Simulation summary

At the PET-OMAD-S (machine-learned potential) level, a neutral Pd-on-Zn antisite in PdZnAl4 (space group R-3m) (24-atom cell, from the pure elements) shows a formation energy of -1.9 eV.
According to PBE, tetragonal CoCuIn<sub>8</sub>Pd<sub>2</sub> (space group P422) has a density of states within about 0.4 eV of the Fermi energy of 0.535 states/eV per atom.
According to PBE, the (110) surface of CsKSnCl6 (space group F-43m) (11.2 Å film) has a surface energy of 0.1 J m-2.
According to SevenNet-l3i5 (machine-learned potential), orthorhombic Al<sub>6</sub>CoNi<sub>3</sub>Ru<sub>2</sub> (space group Cmmm) has a bulk elastic modulus of 193 GPa.
According to PBE, a film with its surfaces parallel to the (11-20) planes of NW (≈7 Å thick, W → Mo substitution at the outermost W sites) has an average distance from each atom to its closest neighbor of 2.137 Å, a thickness between the outermost atoms of 5.573 Å and a nearest-neighbour distance from a substitution site to the rest of the slab of 2.117 Å.
According to LDA, a neutral Si vacancy (site 5 of 6) in Si2CGe (space group P3m1) (36-atom cell, from the pure elements) (remark: doubtful: it includes the strain energy of another functional's geometry) has a formation energy of 2.8 eV.
According to PBE, the (11-20) surface plane of rhombohedral Al<sub>3</sub>As<sub>3</sub>B<sub>2</sub>P<sub>2</sub> (space group R3m) (film 3.7 angstroms in thickness) has a computed smallest direct gap of 1.604 eV.
According to r2SCAN, S substituting for Se (site 2 of 3) in PtSeTe (space group Cm) (1 in 9) (remark: doubtful: it includes the strain energy of another functional's geometry) has a ΔE<sub>sub</sub> of 0.1 eV.
At the PBEsol level, InAl3Sb2As2 (space group C2) shows an a of 13.33 Å, a unit cell dimension b of 6.014 Å and a c of 6.020 Å.
According to r2SCAN, hexagonal Cs<sub>3</sub>CuO (space group P6<sub>3</sub>/mmc) (remark: doubtful: it includes the strain energy of another functional's geometry) has a heat of formation of -0.5 eV atom⁻¹.
According to LDA, the (0 1 0) surface plane of orthorhombic AgInS<sub>2</sub> (space group Pna2<sub>1</sub>) (film 16.3 angstroms in thickness) (remark: doubtful: it includes the strain energy of another functional's geometry) has a surface energy of 0.5 J m-2.
According to PBEsol, In₂GaAlO₆ (space group P6̄m2, no. 187) has an a of 3.294 Å and a c of 11.98 Å.
At the HSE06@PBE level, the (11-20) surface plane of wurtzite BP (film 8.0 angstroms in thickness) shows a computed energy band gap of 1.9 eV. Experimentally, bulk BP (F-43m) has a band gap of 2.1 eV.
At the PBEsol level, monoclinic ordered Sc<sub>0.75</sub>Al<sub>0.25</sub>N (space group C2/m) shows an average volume per atom of 11 Å^3/atom.
According to PBE+D3(BJ), 2H ε-GaSe has an average volume per atom of 24 Å^3/atom. Measurements on it find a volume of 24.14 Å³/atom (diffraction).
According to MACE-MPA-0 (machine-learned potential), a neutral P vacancy (site 4 of 4) in In2GaP2Sb (space group P3m1) (36-atom cell, from the pure elements) has a formation energy of 2.0 eV.